Computed values

When GaAl3N4 (R-3m, #166) (ε_biax = -1% in the (0001) plane) is calculated with TM, the average volume per atom is 8.4 A^3/atom.

When HgBe3S2Se2 (Pmm2, #25) (ε_biax = +0.8% in the (001) plane) is calculated with r2SCAN, the average volume per atom is 18.5 A^3/atom.

When MgGePAs (R3m) is calculated with N12, the average volume per atom is 23.3 A^3/atom.

We ran PBEsol on Hf4PtPd (P4/mmm, #123) and found that its average volume per atom is 18.8 A^3/atom.

We ran optPBE-vdW on Ca2Pd2Zn (C2/m, #12) and found that its average volume per atom is 21.8 A^3/atom.

When TiReSn2S8 (C2/m, #12) is calculated with r2SCAN, the average volume per atom is 22.2 A^3/atom.

We ran r2SCAN on AlBNP (P3m1, #156) (under 15 GPa pressure) and found that its average volume per atom is 10.6 A^3/atom.

We ran CHGNet 0.3.0 (machine-learned potential) on A15 V3Pt (ε_biax = +2.4% in the (001) plane) and found that its average volume per atom is 14.2 A^3/atom. Experiment gives unstrained V3Pt (Pm-3n) a volume of 13.89 Å³/atom (diffraction).

When SrCaPt2Ga (C2) is calculated with BEEF-vdW, the average volume per atom is 23.4 A^3/atom.

We ran MS-PBEl on TaNb5Fe2 (I4/mmm, #139) and found that its average volume per atom is 16.2 A^3/atom.

When CaScAs (P4/nmm, #129) is calculated with MACE-MPA-0 (machine-learned potential), the average volume per atom is 23.5 A^3/atom.

We ran r2SCAN on SnGe2SiO8 (C2/m) and found that its average volume per atom is 9.6 A^3/atom.